Calculated properties

Crystal; Space group; Case; observed; Theory; Remark; Mean electron effective mass [electron masses]
GeSc2TiO6; R3; -; -; r²SCAN; doubtful; 2.53
MoTe₈W₃; P6̄m2; +3% equibiaxial strain in (0001); -; rev-vdW-DF2; -; 0.73
Ca₂H₄MgO₁₀P₂; P1̄; -1% equibiaxial strain in (001); -; GGA-PBEsol; -; 0.48
MoS₂Se₂W; Pm; -1.5% equibiaxial strain in (001); -; r²SCAN; doubtful; 0.53
Li₂O₃Ti; C2/c; -1.6% equibiaxial strain in (001); -; GGA-PBE; -; 1.00
S₅Ta₂; Pbam; -; -; GGA-PBE; -; 0.39
BrHg; I4/mmm; -; -; rev-vdW-DF2; -; 0.32
BiLi₂NbO₆; R3̄; -; -; PBE+U; -; 0.97
Ba₄NaOSb₃; I4/mcm; -; -; GGA-PBEsol; -; 0.46
CuI; P3m1; -; CuI (F-43m): electron mass = 0.3 m_e (quoted handbook value); PBE+D3; -; 0.23
CdMg₅O₆; P2/m; -; -; RPBE; -; 0.31
Ba₂GeS₄Sn; -; nanosheet; -; vdW-DF-cx; -; 0.28
Al₃O₆Y; R3; -; -; GGA-PBE; -; 0.41
AuBiO₈Te₂; P2; -; -; GGA-PBEsol; -; 0.71
K3SI; R3; -; -; GGA-PBE; -; 0.38
Ba2ZrSnO6; P4/mmm; -; -; GGA-PBEsol; -; 0.31
GaN₆Sc₂Y₃; P3m1; +1.6% equibiaxial strain in (112̄0); -; PW91; -; 0.24
Hf₂KLaO₆; P4/mmm; -; -; PW91; -; 0.63
CaCH₂O₃Cl; C2/m; -2% equibiaxial strain in (001); -; LDA; doubtful; 2.75
YTaO4; P-4m2; at 1.5 GPa; -; GGA-PBEsol; doubtful; 0.65
K5PS4Cl2; Amm2; on the lattice of Ag5PS4Cl2; -; revPBE; -; 1.10
BaO₆SrTi₂; P4/mmm; lattice parameters set to BaSrHf₂O₆ values; -; revPBE; -; 0.66
GaInO₃ II; -; -; -; r²SCAN; -; 0.22
matlockite-type BaClF; -; -; -; optB88-vdW; -; 0.57
AlGaInN₃; Cm; +1.5% equibiaxial strain in (001); -; GGA-PBEsol; -; 0.15
AlAs₈B₇; Fmm2; -; -; r2SCAN+D3(BJ); -; 0.30
CdMgO₈Si₂Zn₂; C2; -1.5% (010) biaxial strain, out-of-plane dimension fixed; -; SCAN; -; 0.36
Ba₃Pb₃S₁₆Ta₄; C2/m; -; -; GGA-PBE; -; 1.00
Ge₃N₈Si₃; P6̄; -; -; GGA-PBEsol; -; 0.36
Cd₄S₃Se; P4̄3m; uniaxially strained by -2% along [110]; -; GLLB-SC; -; 0.14
InN₃ScY; Cmmm; -; -; GGA-PBE; -; 0.10
BaCaF₄; R3̄m; -; -; GGA-PBE; -; 0.51